Simulation summary

1. V$_{2}$GaC MAX phase: GGA-PBEsol elastic stiffness coefficient c$_{33}$ 326.9 GPa, elastic stiffness coefficient c$_{44}$ 154.4 GPa, ν$_{H}$ 0.213, polycrystalline longitudinal elastic wave velocity v$_{l}$ 7.500 km s⁻¹, S-wave velocity of the polycrystalline material 4.527 km s⁻¹, Debye temperature from elastic constants 658.5 K
2. tetragonal Pd$_{5}$Ag$_{2}$Te in No. 107: SevenNet-0 (machine-learned potential) (remark: without LO-TO splitting) highest optical phonon frequency at Γ 186 cm-1
3. Ba3HfZr2Sb6 in C2/m: SevenNet-0 (machine-learned potential) (remark: without LO-TO splitting) highest optical phonon frequency at Γ 144 cm-1
4. stibnite Sb$_{2}$S$_{3}$ in No. 62, +2.25% shear deformation between [001] and [010]: HSE06+D3 theoretical electronic band gap 1.86 eV; vs measured: unstrained Sb2S3 (Pnma): band gap = 1.78 eV (direct)
5. monoclinic Ba$_{2}$LaNbO$_{6}$ in No. 12: GGA-PBEsol effective mass of electrons 0.77 m₀
6. tetragonal Ti$_{4}$W$_{5}$ in No. 139: r²SCAN density of states within about 0.2 eV of the Fermi energy 1.179 states/eV per atom
7. cubic Xe in No. 225: HSE06+D3 theoretical electronic band gap 7.38 eV; vs measured: Xe (fcc, Fm-3m): band gap = 9.3 eV
8. monoclinic Mg$_{4}$MnCd$_{3}$S$_{4}$Te$_{4}$ in No. 8, ε_[010] = +3%, uniaxial: HSE theoretical electronic band gap 2.28 eV
9. orthorhombic Ca$_{2}$SnO$_{4}$ in No. 55, biaxially strained by +3% in the (010) plane: HSE theoretical minimum direct energy gap 4.294 eV, E$_{strained}$ − E$_{unstrained}$ 15.04 meV/atom, mean in-plane stress (negative in compression) 6.023 GPa; vs measured: unstrained Ca2SnO4 (Pbam): band gap = 5.05 eV
10. TiPdAu in I4mm, -1% uniaxial strain along [110]: LDA V/N 15.2 Å3/atom
11. trigonal RePtS$_{3}$Se in No. 156: HSE total magnetic moment per atom 0.16 μ_B/atom
12. rhombohedral RbKSrCr$_{2}$O$_{8}$ in No. 160, biaxially strained by +3% in the (0001) plane: HSE (remark: doubtful) direction-averaged hole mass m$_{h}$ (harmonic mean) 3.343 m₀
13. tetragonal MgPt$_{2}$Al in No. 123, ε_[001] = -0.5%, uniaxial: LDA density of states within about 0.2 eV of the Fermi energy 0.310 states/eV per atom, average Fermi velocity 6.768 10⁵ m/s, E$_{strained}$ − E$_{unstrained}$ 0.236 meV/atom, uniaxial stress (tension positive) -0.617 GPa
14. SnNi3S4 in P-43m: PET-OMat-S (machine-learned potential) minimum optical phonon frequency ω$_{min}$ at the Γ point (imaginary modes negative) 71.24 cm-1
15. Hg4Zn3Se2Te5 in R3m: PET-OMAD-S (machine-learned potential) ΔH$_{f}$ -0.26 eV atom⁻¹
16. Sc5Pt4Li in P4/mmm, -2.4% biaxial strain in the (001) plane: GGA-PBEsol V/N 17.6 Å3/atom
17. rhombohedral Au$_{2}$WSe in No. 166: HISS V/N 19.8 Å3/atom
18. orthorhombic YScGaN$_{3}$ in No. 44, pressure: 5 GPa: GGA-PBEsol effective mass of electrons 0.33 m₀
19. cubic Li$_{2}$PtIn in No. 216: r²SCAN bulk modulus B$_{0}$ 78 GPa
20. tetragonal NbSn$_{2}$ in No. 140: TM density of states within about 0.2 eV of the Fermi energy 0.623 states/eV per atom
21. orthorhombic AuPd$_{4}$In in No. 65: LDA (VWN) theoretical electronic band gap 0.00 eV
22. orthorhombic CO$_{2}$ in No. 60, pressure: 6 GPa: r2SCAN+D3(BJ) V/N 10.8 Å3/atom; vs measured: CO2 (Pa-3) at ambient pressure: volume = 14.82 Å³/atom (150 K, diffraction)
23. MoMn3Te4 in P-43m: GGA-PBEsol (remark: doubtful) ΔH$_{f}$ 0.04 eV atom⁻¹
24. trigonal Ga$_{2}$Al$_{4}$AsP$_{5}$ in No. 156: LDA V/N 20.5 Å3/atom